DFT results

crystal, space group, system, experimental value, method, result
rhombohedral IrNiSi4, R-3m, -, -, MACE-MPA-0 (machine-learned potential), lowest zone-center optical phonon frequency (negative if imaginary) 68.84 cm-1
trigonal Ge5Si3, P3m1, -3.6% uniaxial strain along [0001], -, Tersoff (force field), energy relative to the unstrained structure 14.38 meV atom⁻¹; longitudinal stress in uniaxial tension (+) or compression (−) -5.927 GPa
zinc-blende SiGe, -, -, -, WC, Voigt–Reuss–Hill shear modulus 56.32 GPa; E_VRH 137.4 GPa; stiffness matrix element C11 137.8 GPa; stiffness matrix element C12 53.72 GPa; stiffness matrix element C44 68.54 GPa
cubic CuIn2O4, Fd-3m, -, CuIn2O4 (I4/mmm): volume 13.51 Å³/atom (diffraction), r²SCAN, volume per atom 12.7 Å^3/atom
Sc2InGaO6, P-6m2, -, -, MACE-MPA-0 (machine-learned potential), volume per atom 12.4 Å^3/atom
In2NCl, P3m1, -, -, r²SCAN, calculated energy gap 0.00 eV
hexagonal YAgGe, P-62m, -3% uniaxial strain along [11-20], -, GGA-PBEsol, volume per atom 19.7 Å^3/atom
orthorhombic Ba3B2As4, P212121, at 4 GPa, -, LDA, calculated minimum direct energy gap 0.916 eV